Task: estimate the PBE result for NaBrF in I4/mmm (at 1.5 GPa).
Answer: calculated energy band gap 0.67 eV

When AgGaS2 (I-42d) is measured, the band gap is 2.62 eV (298 K).
Task: estimate the HSE06@PBE result for chalcopyrite silver thiogallate in I-42d.
Answer: calculated energy band gap 2.13 eV

As measured, Cd0.5Zn0.5S0.5Se0.5 (wurtzite, P63mc) has a band gap of 2.43 eV (film, 300 K, optical transmission).
Q: What does HSE06@PBE give for CdZnSSe in P3m1 (ε_biax = -1.2% in the (0001) plane)?
A: The calculated energy band gap is 2.01 eV.

Q: What does PBE give for V2NbMoO8 in Cmmm (+2% biaxial strain in the (100) plane)?
A: The calculated energy band gap is 0.00 eV.

When BaCd2As2 (P-3m1) is measured, the band gap is 0.73 eV (powder, photoluminescence).
Task: estimate the RPBE result for CaAl2Si2-type BaCd2As2 in P-3m1.
Answer: calculated energy band gap 0.31 eV

Q: What does mBJ give for In4P3As in I-42m?
A: The calculated energy band gap is 1.28 eV.

Task: estimate the revTPSS result for Ba2PbTiO6 in Pmm2.
Answer: calculated energy band gap 0.44 eV

Task: estimate the revPBE result for PbSnNb2O6 in P4/mmm.
Answer: calculated energy band gap 0.00 eV

Task: estimate the PBE+D3(BJ) result for SnPtSe4 in P3m1 (lattice parameters set to SnPtS4 values).
Answer: calculated energy band gap 0.00 eV

Q: What does LDA (VWN)+SOC give for NaCl-type lanthanum nitride?
A: The calculated energy band gap is 0.00 eV.

Task: estimate the RPBE result for a 2D sheet of CuSnO2 (+0.8% in-plane biaxial strain).
Answer: calculated energy band gap 0.00 eV

Q: What does HSE06@PBE give for Ba2LaTaO6 in R-3?
A: The calculated energy band gap is 5.36 eV.

Experimentally, ZnO (F-43m) has a band gap of 3.27 eV (zinc blende).
Task: estimate the PBE result for B3 zinc oxide (remark: doubtful).
Answer: calculated energy band gap 0.71 eV

Q: What does LDA give for cesium lead bromide (CsPbBr3) in I4/mcm?
A: The calculated energy band gap is 1.42 eV.

Q: What does HSE06@PBE give for Ge3Si3N8 in Pm (ε_biax = -1.5% in the (001) plane)?
A: The calculated energy band gap is 5.07 eV.

Q: What does PBE+D3(BJ) give for WTiO4 in P-6m2 (on the lattice of WMoO4)?
A: The calculated energy band gap is 0.00 eV.